Calculated properties

compound  symmetry  system  experiment  method  remark  highest zone-center phonon frequency [cm-1]
Mn7Co  Cmmm  -  -  MACE-MPA-0 (machine-learned potential)  without LO-TO splitting  217
B2PN  P-4m2  under biaxial strain of -2.4% in the (001) plane  -  PET-OMat-S (machine-learned potential)  without LO-TO splitting  913
NbW2MoSe8  P-6m2  -  -  GFN1-xTB (tight binding)  without LO-TO splitting  304
TiW  P21/m  +1.5% biaxial strain in the (001) plane  -  DFT-r2SCAN  without LO-TO splitting  269
Mg2Pb  Fm-3m  -1.5% uniaxial strain along [001]  -  PET-OMat-S (machine-learned potential)  without LO-TO splitting  201
germanium monosulfide  -  atomically thin sheet  -  BLYP  without LO-TO splitting  321
HfTa2C3  I4/mmm  -  -  MACE-MPA-0 (machine-learned potential)  without LO-TO splitting  640
Ag5CuSn2  Pmm2  -  -  PET-MAD-S 1.6 (machine-learned potential)  without LO-TO splitting  160
In2TeSe  -  sheet, +2% biaxial strain in its plane  -  PET-OMat-S (machine-learned potential)  without LO-TO splitting  194
Bi4S3Te3  R3m  -  -  MACE-MPA-0+D3(BJ) (machine-learned potential)  without LO-TO splitting  263
WC-type chromium monocarbide  -  -  -  DFT-PBEsol  without LO-TO splitting  631
HgZn2PBi  P4mm  -  -  DFT (LDA)  without LO-TO splitting  274
CuAu-ordered copper indium diselenide  -  at 1 GPa  CuInSe2 (I-42d) at ambient pressure: highest zone-centre phonon = 212 cm⁻¹ (unpolarised far-infrared reflectivity)  vdW-DF2  without LO-TO splitting  185
Sn2CGe  Pmm2  -  -  PET-OMAD-S (machine-learned potential)  without LO-TO splitting  622
ordered Si0.5Ge0.5  P63/mmc  +2.4% strain along the [11-20] axis, no transverse cell relaxation  Si0.5Ge0.5 (diamond-type random alloy, Fd-3m): highest zone-centre phonon = 490 cm⁻¹ (film, 300 K, Raman scattering)  Tersoff (force field)  without LO-TO splitting  492
MoSSe  P-3m1  -  MoSSe (Janus 2H-type monolayer, P3m1): highest zone-centre phonon = 441 cm⁻¹ (monolayer, 298 K, Raman)  PBE+D3(BJ)  without LO-TO splitting  441
NbRu  P4/mmm  -0.5% uniaxial strain parallel to [110]  -  DFT-PBEsol  without LO-TO splitting  162
B2 CoGa  Pm-3m  -  -  DFT-PBEsol  without LO-TO splitting  245
half-Heusler MgCuBi  -  under biaxial strain of +2.25% in the (110) plane  -  DFT-PBEsol  without LO-TO splitting  194
Ga3AlAs2Bi2  Cm  lattice parameters set to Ga3AlAs2Sb2 values  -  SevenNet-0 (machine-learned potential)  without LO-TO splitting  341
GeTi2O6  C222  -  -  rigid-ion Morse (force field)  without LO-TO splitting  1006
Ca3CSe  Pm-3m  lattice parameters set to Ca3CTe values  -  PBEsol+D3(BJ)  without LO-TO splitting  379
Rb2Cs2Se3S3  Cm  -  -  DFT-PBE  without LO-TO splitting  444
MoSi2-type Au2Al  -  at 12 GPa  -  DFT-PBEsol  without LO-TO splitting  244